DFT results

We ran DFT (r2SCAN) on LaYH6O6 (P-6, #174) (-2.4% (0001) biaxial strain) and found that its mean atomic volume is 9.1 Å³/atom.
When ordered Ge0.125Si0.875C (P3m1, #156) is calculated with DFT (PBE), the mean atomic volume is 10.7 Å³/atom.
When Be4PdZn (F-43m, #216) is calculated with DFT (PBE), the mean atomic volume is 9.9 Å³/atom.
We ran GFN1-xTB (tight binding) on NbW3S2Se6 (P3m1, #156) (+2.4% (0001) biaxial strain) and found that its mean atomic volume is 18.7 Å³/atom.
We ran DFT (PBEsol) on ordered NaTa0.5Nb0.5O3 (P4/mmm, #123) (-1.5% (001) biaxial strain) and found that its mean atomic volume is 12.0 Å³/atom.
We ran PET-MAD-S 1.6 (machine-learned potential) on ordered Ga1.5Al0.5NAs (Cm, #8) and found that its mean atomic volume is 16.4 Å³/atom.
We ran DFT (r2SCAN) on LiNa2CuSe2 (P-6m2) (+0.5% biaxial strain in the (0001) plane) and found that its mean atomic volume is 20.0 Å³/atom.
We ran SevenNet-l3i5+D3(BJ) (machine-learned potential) on In4As3Sb (Cm) and found that its mean atomic volume is 29.9 Å³/atom.
When In2BAlN4 (P3m1, #156) is calculated with SevenNet-0 (machine-learned potential), the mean atomic volume is 12.3 Å³/atom.
We ran PBE+D3(BJ) on KS3Cl (R3m, #160) and found that its mean atomic volume is 28.1 Å³/atom.
When CuCoPtNi (Pmmm) (-0.75% biaxial strain in the (100) plane) is calculated with PET-OMat-S (machine-learned potential), the mean atomic volume is 12.3 Å³/atom.
When MgSiO3 (magnesium metasilicate) (Imm2, #44) is calculated with rigid-ion Morse (force field), the mean atomic volume is 9.1 Å³/atom. When MgSiO3 (Pbca) is measured, the volume is 10.39 Å³/atom (diffraction).